{"formula": "BaCu2GaS4", "sg": "I-42m", "xc": "r²SCAN", "mean atomic volume [Å3/atom]": 21.1}
{"formula": "ZnCdO2", "sg": "Cm, monoclinic", "xc": "GGA-PBEsol", "G_Hill [GPa]": 25.97, "Hill Young's modulus EH [GPa]": 72.80, "excess enthalpy over a mechanical mixture of P63mc ZnO and P63mc CdO [meV atom⁻¹]": 6.233, "Voigt-Reuss-Hill Poisson ratio ν_VRH": 0.402, "polycrystalline P-wave velocity [km/s]": 4.990, "polycrystalline transverse sound velocity [km/s]": 2.025}
{"formula": "Ga7PAs4Sb2", "sg": "Imm2, orthorhombic", "case": "N-on-As substitution (site 4 of 4), substituted fraction x = 1/8", "xc": "r²SCAN", "unit-cell parameter a [Å]": 4.028, "b [Å]": 4.027, "c-axis lattice parameter [Å]": 39.58, "average distance from the impurity site to the 4 nearest atoms [Å]": 2.076, "relative variation of the volume per atom [%]": -4.532}
{"formula": "Co2Ni3", "sg": "I4/mmm, tetragonal", "xc": "GGA-PBEsol", "density of states N(E) averaged over approximately EF ± 0.2 eV [states/eV per atom]": 1.022, "spin polarization near EF [%]": -69.52, "largest local spin magnetic moment μ_spin [Bohr magnetons]": 1.721}
{"formula": "BeH2", "sg": "I-42d, tetragonal", "case": "(110)-oriented surface, slab thickness = 11.1 Å", "xc": "PET-OMat-S (machine-learned potential)", "surface energy [J m-2]": 0.92}
{"formula": "TaW3S4Se4", "sg": "Cm, monoclinic", "case": "Cl-on-Se substitution (site 4 of 4), substituted fraction x = 1/8", "xc": "r²SCAN+D3(BJ)", "substitution energy E_sub [eV]": -1.00}
{"formula": "Ta3CuAu2Zn6", "sg": "Cmmm", "xc": "r²SCAN+rVV10", "mean atomic volume [Å3/atom]": 15.0}
{"formula": "L12 VCo3", "case": "Ti-on-vanadium substitution, substituted fraction x = 1/8", "xc": "vdW-DF-C09", "density of states N(E) averaged over approximately EF ± 0.4 eV [states/eV per atom]": 1.068}
{"formula": "Ti2RuRh", "sg": "Fm-3m, cubic", "case": "(110)-oriented surface, slab thickness = 6.5 Å", "xc": "CHGNet 0.3.0 (machine-learned potential)", "surface energy [J m-2]": 0.94}
{"formula": "BaZn2Sb2", "sg": "Pnma, orthorhombic", "xc": "r²SCAN+D3(BJ)", "mean atomic volume [Å3/atom]": 27.3}
{"formula": "ScCo4Sn2Ge4", "sg": "I-42m, tetragonal", "case": "(100)-oriented surface, slab thickness = 9.7 Å", "xc": "r²SCAN+rVV10", "density of states N(E) averaged over approximately EF ± 0.2 eV [states/eV per atom]": 0.551}
{"formula": "RbHS", "sg": "R3m, rhombohedral", "case": "(11-20)-oriented surface, slab thickness = 15.5 Å", "xc": "HSE12s", "electron affinity [eV]": 1.42}
{"formula": "Ca2PtO4", "sg": "Pbam", "xc": "MACE-MPA-0+D3(BJ) (machine-learned potential)", "minimum optical phonon frequency ω_min at the Γ point (imaginary modes negative) [cm^-1]": 93.76}
{"formula": "NpPd2Ge2", "sg": "I4/mmm, tetragonal", "case": "(100)-oriented surface, slab thickness = 4.1 Å", "xc": "PBEsol+SOC", "density of states N(E) averaged over approximately EF ± 0.2 eV [states/eV per atom]": 1.464, "largest local spin magnetic moment μ_spin [Bohr magnetons]": 3.561, "maximum on-site orbital magnetic moment (absolute value) [Bohr magnetons]": 3.636}
{"formula": "IrCu3", "sg": "P63/mmc", "case": "(10-10) surface, 4.5 Å film", "xc": "HSE", "remark": "doubtful: it includes the strain energy of another functional's geometry", "surface energy [J m-2]": 1.39}
{"formula": "Cd4ZnSe4S", "sg": "P1, triclinic", "xc": "GGA-PBEsol", "mh* (harmonic average over directions) [m_e]": 0.176, "excess enthalpy over a mechanical mixture of I-4 Cd4ZnS5 and I-4 Cd4ZnSe5 [meV atom⁻¹]": 1.957}
{"formula": "RuAl2", "sg": "Fddd, orthorhombic", "case": "In-on-Ru substitution, substituted fraction x = 1/8", "xc": "optB86b-vdW", "remark": "doubtful: it includes the strain energy of another functional's geometry", "substitution energy E_sub [eV]": 4.84}
{"formula": "VCoSi", "sg": "P63mc, hexagonal", "xc": "GGA-PBEsol", "mean atomic volume [Å3/atom]": 11.9, "experiment": "VCoSi (Pnma): volume 12.23 Å³/atom (293 K, diffraction)"}
{"formula": "Mg2Ni3Si Laves phase", "case": "neutral Mg vacancy, periodic cell with 24 atoms", "xc": "OFR2", "density of states N(E) averaged over approximately EF ± 0.4 eV [states/eV per atom]": 0.520}
{"formula": "K2Ag2GeS4", "sg": "Fddd, orthorhombic", "case": "(001)-oriented surface, slab thickness = 15.5 Å", "xc": "HSE12s", "calculated E_gap [eV]": 3.17}
{"formula": "Tl2HfCl4IBr", "sg": "Cm, monoclinic", "xc": "GGA-PBEsol", "polycrystalline transverse sound velocity [km/s]": 0.839, "Debye temperature from elastic constants [K]": 90.38}
{"formula": "RbLiZnSe2", "sg": "I-4m2, tetragonal", "xc": "r²SCAN", "bulk modulus B0 [GPa]": 29}
{"formula": "BaCuGe3", "sg": "I4mm, tetragonal", "case": "K-on-Ba substitution, substituted fraction x = 1/5", "xc": "PBEsol+D3(BJ)", "density of states N(E) averaged over approximately EF ± 0.4 eV [states/eV per atom]": 0.280}
{"formula": "Sc2GaAl3N6", "sg": "P4mm, tetragonal", "case": "Ca-on-Sc substitution (site 1 of 2), substituted fraction x = 1/8", "xc": "optB86b-vdW", "remark": "doubtful: it includes the strain energy of another functional's geometry", "substitution energy E_sub [eV]": 3.98}